crystal & space group & case & theory & remark & result & experimental value \\
\hline
Al7Ta6 & No. 166 & - & PET-OMat-S (machine-learned potential) & - & lowest zone-center optical phonon frequency (negative if imaginary) 77.85 cm⁻¹ & - \\
CoNi3Ge2Si2 & Amm2 & - & SevenNet-0 (machine-learned potential) & - & lowest zone-center optical phonon frequency (negative if imaginary) 111.2 cm⁻¹ & - \\
Pd4FeSi2 & No. 166 & - & PET-OMat-S (machine-learned potential) & - & lowest zone-center optical phonon frequency (negative if imaginary) 87.40 cm⁻¹ & - \\
Cu7Fe & No. 225 & - & HISS & not the ground state & lowest zone-center optical phonon frequency (negative if imaginary) 96.54 cm⁻¹ & - \\
Nb4V4Ru4Al3Ga & P-43m & - & PET-OMat-S (machine-learned potential) & - & lowest zone-center optical phonon frequency (negative if imaginary) 134.2 cm⁻¹ & - \\
TaCuLi2Se2S2 & No. 42 & - & PET-MAD-S 1.6 (machine-learned potential) & - & lowest zone-center optical phonon frequency (negative if imaginary) 65.49 cm⁻¹ & - \\
cesium hexafluorosilicate & No. 225 & constrained to the Cs2GeF6 lattice & DFT-PBEsol & - & lowest zone-center optical phonon frequency (negative if imaginary) 55.67 cm⁻¹; average high-frequency dielectric constant 2.016; polarization-averaged long-wavelength refractive index 1.420; Δn (ne − no) 0.000 & unstrained Cs2SiF6 (Fm-3m): refractive index = 1.39 (at 589.3 nm) \\
urea phase I (CH4N2O) & - & - & DFT (LDA) & - & lowest zone-center optical phonon frequency (negative if imaginary) 67.08 cm⁻¹ & - \\